Simulation summary

Ba4P2S [I41/amd], neutral Ba vacancy, 28-atom cell
functional: r2SCAN+D3(BJ)
total spin magnetic moment of the cell: 2 μB

magnesium lanthanum oxide MgLa<sub>2</sub>O<sub>4</sub> [Cmce, no. 64], (110) surface plane, slab thickness = 7.5 Å
functional: DFT-r2SCAN
EA: 1.20 eV

ordered In<sub>0.8</sub>Al<sub>0.2</sub>Sb(100) surface [I-4m2, no. 119], slab thickness = 4.6 Å
functional: DFT-HSE06
EA: 3.60 eV

YTi2Co3 [P4/mmm], Sc substituting for Ti, 1 in 8
functional: DFT-PBEsol
remark: doubtful: the cells may be in different spin or electronic states, so their differences needn't come from the stated change
substitution energy E<sub>sub</sub>: 0.38 eV

intermetallic NiFe [P4/nmm, no. 129]
functional: EAM (force field)
remark: doubtful: it relaxed to a cell whose proportions differ from the given one's by over 8%
volume per atom: 10.7 Å³ per atom
experiment: NiFe (P4/mmm): volume = 11.49 Å³/atom (diffraction)

strontium copper bismuth selenide SrCuBiSe<sub>3</sub> [P-1, no. 2], neutral selenium vacancy (5-fold site), vs. pure elements, 36 atoms/cell
functional: DFT-r2SCAN
defect formation enthalpy ΔH<sub>f</sub>: 2.35 eV

Fe6CoPt2Ni [P4mm], (110) surface, 5.8 Å film
functional: DFT-PBEsol
γ<sub>surf</sub>: 2.57 J m-2

AgNCO [R-3, no. 148]
functional: DFT-HSE06
theoretical widest DOS gap near the Fermi level E<sub>F</sub>: 4.231 eV
theoretical HOMO-LUMO energy gap ΔE<sub>HL</sub>: 4.231 eV

ordered Al<sub>0.5</sub>Ga<sub>0.5</sub>Te [Cm, no. 8]
functional: DFT (LDA)
m<sub>h</sub>* (harmonic average over directions): 0.221 m_0
energy of mixing ΔE<sub>mix</sub> (reference states: GaTe and AlTe, both in space group R-3m): -15.52 meV per atom

ordered Ga<sub>0.4</sub>Al<sub>0.6</sub>N(001) surface [I4/mmm, no. 139], slab thickness = 10.3 Å
functional: DFT-HSE06
theoretical bandgap energy: 3.84 eV
experiment: Ga0.4Al0.6N (alloy, wurtzite, P63mc): band gap = 4.72 eV (film, 295 K, optical transmission)

Sc6InGa [P4/mmm], neutral Ga vacancy, 32-atom cell, from the pure elements
functional: DFT-HSE06
remark: doubtful: it includes the strain energy of another functional's geometry
defect formation enthalpy ΔH<sub>f</sub>: 3.81 eV

PbVAsO6 [P312], (11-20) surface, 7.5 Å film
functional: HISS+SOC
IP: 8.26 eV

InSbTe<sub>3</sub> [P2/m, no. 10], freestanding sheet, 2 ML
functional: rev-vdW-DF2
remark: doubtful: the k-mesh, or the interpolation on it, may be too coarse
density of states within about 0.2 eV of the Fermi energy: 0.358 states/eV per atom

intermetallic UPtGa [P-62m, no. 189], silicon at the gallium position, with 16.7% silicon
functional: SCAN+rVV10
density of states within about 0.4 eV of the Fermi energy: 1.676 states/eV per atom
spin polarization near the Fermi level: 75.04 %
total spin magnetic moment of the cell: 13.3 μB
largest local spin magnetic moment μ<sub>spin</sub>: 2.142 μB

nickel aluminum oxide NiAl<sub>2</sub>O<sub>4</sub> [I4<sub>1</sub>/amd, no. 141], tantalum at the nickel position, 1 in every 4 substituted
functional: DFT-PBEsol
lattice parameter c: 8.167 angstrom
average bond length at the dopant site (4 nearest neighbors): 1.948 angstrom
relative change in volume per atom: 2.913 %

sodium oxide NaO [Immm, no. 71], (010) surface plane, slab thickness = 14.5 Å
functional: DFT (LDA)
IP: 4.00 eV